zinc-blende AlAs [F-43m]
functional: HSE06+SOC
theoretical band gap: 2.03 eV
experiment: band gap 2.16 eV (298 K)

ScPb2TaSe6 [Fm-3m, no. 225]
functional: SevenNet-l3i5 (machine-learned potential)
energy of formation: -0.65 eV/atom

ordered Sn0.75Ge0.25Te0.75Se0.25 [R3m, no. 160], -3% biaxial strain parallel to (0001)
functional: PBE
volume: 31.0 Å³/atom

KFe2As2 [I4/mmm], -1% uniaxial strain along [100]
functional: r2SCAN
net moment: 0.48 μB/atom

delta′-NbN [P63/mmc], +1% uniaxial strain along [0001]
functional: LDA
volume: 10.2 Å³/atom
experiment: unstrained NbN (P63/mmc): volume 10.55 Å³/atom (diffraction)

YSc2GaN4 [Cm, no. 8]
functional: PBEsol
mean distance from the Ga site to its 6 nearest neighbours: 2.198 Å

SnPbSeTe [P21/m, no. 11], +2.4% biaxial strain parallel to (100)
functional: PET-OMAD-S (machine-learned potential)
volume: 30.6 Å³/atom

ordered W0.5Mo0.5Te2 [P-6m2, no. 187]
functional: rev-vdW-DF2
shear modulus (Hill average): 32.12 GPa
Young's modulus (Hill average): 76.11 GPa
elastic constant C11: 129.8 GPa
elastic constant C12: 28.41 GPa
elastic constant C13: 11.87 GPa

δ-MoN [P63mc], +0.75% biaxial strain in the (0001) plane
functional: r2SCAN
volume: 10.2 Å³/atom
experiment: unstrained MoN (P63mc): volume 10.01 Å³/atom (diffraction)

GaAlS3 [Cc, no. 9], +0.75% biaxial strain parallel to (001)
functional: PET-OMat-S (machine-learned potential)
volume: 23.1 Å³/atom

Y2RhZn [P4/mmm], +1.5% biaxial strain in the (001) plane
functional: PBE
energy relative to the unstrained cell: 3.330 meV/atom
mean in-plane stress, positive in tension: 1.834 GPa

zinc-blende InAs [F-43m], +2.25% biaxial strain in the (110) plane, other dimensions held
functional: SevenNet-l3i5 (machine-learned potential)
energy relative to the unstrained cell: 10.14 meV/atom
mean in-plane stress, positive in tension: 2.318 GPa

Ga3Li [Pm-3m, no. 221], -2.4% biaxial strain parallel to (111)
functional: PET-OMAD-S (machine-learned potential)
lowest optical phonon at the zone centre (negative if imaginary): 81.98 cm⁻¹

La5Sb3 [P63/mcm, no. 193]
functional: PET-OMAD-S (machine-learned potential)
volume: 31.8 Å³/atom

B2NP [Cmm2, no. 35], at 3 GPa
functional: GFN1-xTB (tight binding)
lowest optical phonon at the zone centre (negative if imaginary): -174.2 cm⁻¹

Sb [R-3m], started as P21/m
functional: PBE+D3(BJ)
density: 7.050 g/cm³
mean distance to the nearest neighbour: 3.061 Å
lattice constant a: 4.322 Å
lattice constant c: 5.320 Å
shortest distance from Sb to another atom: 3.061 Å
experiment: Sb (α, R-3m): density 6.68 g/cm³